DFT results

* Fe$_7$O$_{16}$Si$_4$ [#14]: r2SCAN+U largest atomic moment 3.99 μB, magnetisation 0.00 T, lead of parallel spins over the best other order -37 meV per magnetic atom
* TiFeCoAl [F-43m], (210) surface, no spin: r2SCAN+rVV10 surface energy 3.5 J/m2
* wakefieldite (O$_4$VY), element: O: r2SCAN, harmonic lowest optical phonon at Γ (negative if imaginary) by r2SCAN 92 cm⁻¹, highest phonon at Γ without the LO shift by r2SCAN 914 cm⁻¹, lowest phonon among the waves that double the cell (negative if imaginary) by r2SCAN 62 cm⁻¹, most imaginary phonon (negative, or 0 if there is none) by r2SCAN 0 cm⁻¹, top of the phonon spectrum by r2SCAN 970 cm⁻¹, mean phonon frequency by r2SCAN 391 cm⁻¹; vs experimental value: highest zone-centre phonon 891.1 cm⁻¹ (Raman)
* BN$_4$Zr$_5$ [#87]: DFT (r2SCAN) width of the hyperbolic range of photon energy 0.00 eV, chroma C* 11, lightness L* 64, redness a* 9, yellowness b* 7, least plasma energy over polarisations 5.28 eV
* perovskite CrO$_3$Y: hybrid DFT (HSE06) calculated band gap 4.4 eV
* TiNi6Cu [P4/mmm], (001) surface: DFT (r2SCAN) surface energy 2.5 J/m2
* In2V2O7 [C2/m]: DFT (r2SCAN) formation energy -2.3 eV/atom
* alpha-AsGaO$_4$: Boltzmann equation in r2SCAN share of the lattice thermal conductivity that is tunnelling between modes at 300 K by the Boltzmann equation in r2SCAN 8.14 %, ratio of the best direction's lattice thermal conductivity to the worst's at 300 K by the Boltzmann equation in r2SCAN 1.80, lattice thermal conductivity in its worst direction at 300 K by the Boltzmann equation in r2SCAN 3.32 W/(m K), mean width of the phonons, as a share of their frequency, in r2SCAN at 300 K 2.2 %, mean lattice thermal conductivity in r2SCAN at 300 K 4.2 W/(m K)
* AsRb [#19]: hybrid DFT (HSE06) formation energy -0.5 eV/atom
* AgAl$_3$As$_2$Te$_2$ [#115]: ensemble Monte Carlo (on r2SCAN's valleys corrected by HSE06) drift velocity of electrons at 100 kV/cm 1.16 10⁷ cm/s
* SrIn2As2 [P63/mmc]: DFT (r2SCAN) (remark: without scattering by electrons) lattice thermal conductivity along a at 300 K by the Boltzmann equation in r2SCAN 5.56 W/(m K), lattice thermal conductivity along b at 300 K by the Boltzmann equation in r2SCAN 5.56 W/(m K), lattice thermal conductivity along c at 300 K by the Boltzmann equation in r2SCAN 4.08 W/(m K), mean lattice thermal conductivity with one isotope of each element at 300 K by the Boltzmann equation in r2SCAN 5.08 W/(m K), lattice thermal conductivity in its best direction at 300 K by the Boltzmann equation in r2SCAN 5.56 W/(m K)
* B$_2$Ni$_5$ [#15]: DFT (r2SCAN) bulk modulus 249 GPa
* Bi$_3$InS$_6$ [#160]: Boltzmann equation in r2SCAN+rVV10 share of the lattice thermal conductivity that is tunnelling between modes at 300 K by the Boltzmann equation in r2SCAN 18.68 %, mean width of the phonons, as a share of their frequency, at 300 K by the Boltzmann equation in r2SCAN 5.92 %, mean lattice thermal conductivity at 300 K by the Boltzmann equation in r2SCAN 1.37 W/(m K)
* BaSb$_2$Sn(100) surface [#140]: r2SCAN+rVV10 surface energy 0.6 J/m2
* BiO$_7$Ru$_2$ [#24]: DFT (r2SCAN) volume 13 Å³/atom
* LuMn2 [Cmcm]: DFT (r2SCAN) bulk modulus 59 GPa
* Al$_2$Fe$_3$Si$_4$(131) surface [#63], no spin: DFT (r2SCAN) work function 4.4 eV
* HgCu₄Sc [F4̄3m, No. 216]: DFT (r2SCAN) formation energy -0.2 eV/atom
* Nb$_3$Sc$_2$Si$_3$ [#63]: DFT (r2SCAN) bulk modulus 148 GPa
* GeLi$_2$Te$_3$(100) surface [#36]: r2SCAN+rVV10 surface energy 0.3 J/m2
* AgAlCd$_2$S$_4$ [#121]: DFT (r2SCAN) lattice thermal conductivity along a at 300 K by the Boltzmann equation in r2SCAN 2.29 W/(m K), lattice thermal conductivity along b at 300 K by the Boltzmann equation in r2SCAN 2.29 W/(m K), lattice thermal conductivity along c at 300 K by the Boltzmann equation in r2SCAN 2.11 W/(m K), free path beyond which half of the heat is carried at 300 K by the Boltzmann equation in r2SCAN 82.7 nm, mean lattice thermal conductivity with one isotope of each element at 300 K by the Boltzmann equation in r2SCAN 2.24 W/(m K), share of the heat-carrying phonons' scattering that is by four-phonon collisions at 300 K by the Boltzmann equation in r2SCAN 28.1 %
* Ba$_2$Sb$_2$Zn [#72]: r2SCAN+rVV10 formation energy -1.1 eV/atom
* YAlSe3 [Pm]: DFT (r2SCAN) shear modulus 18 GPa, Young's modulus 45 GPa
* Ni$_3$TiY$_2$ [#166]: DFT (r2SCAN) calculated band gap 0.0 eV